Simulation summary

At the rigid-ion Morse (force field) level, ZnSiO3 [R3c] shows a single-crystal elastic constant C44 of 50.44 GPa, a highest Γ-point phonon frequency of the simulation cell of 935.5 cm-1, a νH of 0.326, a polycrystalline longitudinal elastic wave velocity vl of 7.384 km/s, an isotropic aggregate VS of 3.754 km/s and a Debye temperature from elastic wave velocities of 605.5 K. According to PET-OMAD-S (machine-learned potential), Al5GaSb2As4 [P3m1] has a single-crystal elastic constant C44 of 29.62 GPa and a highest Γ-point phonon frequency of the simulation cell of 360.5 cm-1. At the PBE level, Ga2AlAs2Sb [P3m1] (remark: doubtful) shows a single-crystal elastic constant C44 of 31.28 GPa, a νH of 0.274, an empirically estimated Vickers hardness of 4.587 GPa, a polycrystalline longitudinal elastic wave velocity vl of 4.562 km/s, an isotropic aggregate VS of 2.544 km/s and a Debye temperature from elastic wave velocities of 285.3 K. At the PET-MAD-S 1.6 (machine-learned potential) level, HgZnSeTe [R3m] shows a single-crystal elastic constant C44 of 15.56 GPa, a νH of 0.327, a polycrystalline longitudinal elastic wave velocity vl of 3.246 km/s, an isotropic aggregate VS of 1.645 km/s and a Debye temperature from elastic wave velocities of 178.7 K. At the PET-OMat-S (machine-learned potential) level, AgInTe2 [I-42d] shows a single-crystal elastic constant C44 of 17.84 GPa, a νH of 0.344, a polycrystalline longitudinal elastic wave velocity vl of 3.041 km/s, an isotropic aggregate VS of 1.484 km/s and a Debye temperature from elastic wave velocities of 151.6 K. Measurements on AgInTe2 (I-42d) find a longitudinal speed of sound of 3.125 km/s (polycrystal, 295 K, ultrasonic pulse-echo), a transverse speed of sound of 1.516 km/s (diamond-like, ceramic, ultrasonic resonance interference) and a Debye temperature of 156 K (calorimetric, low-temperature heat capacity). According to PBE, PbSn4Se5 [I4/mmm] has a single-crystal elastic constant C44 of 17.07 GPa, a νH of 0.255, a polycrystalline longitudinal elastic wave velocity vl of 3.677 km/s, an isotropic aggregate VS of 2.108 km/s and a Debye temperature from elastic wave velocities of 228.9 K. According to PET-OMAD-S (machine-learned potential), WSiC2 [R3m] has a single-crystal elastic constant C44 of 59.21 GPa, a νH of 0.338, a polycrystalline longitudinal elastic wave velocity vl of 6.306 km/s, an isotropic aggregate VS of 3.118 km/s and a Debye temperature from elastic wave velocities of 461.9 K. At the PBEsol level, TiWTe8 [P422] (remark: doubtful) shows a single-crystal elastic constant C44 of 9.78 GPa, a νH of 0.274, a polycrystalline longitudinal elastic wave velocity vl of 3.073 km/s, an isotropic aggregate VS of 1.716 km/s and a Debye temperature from elastic wave velocities of 187.2 K.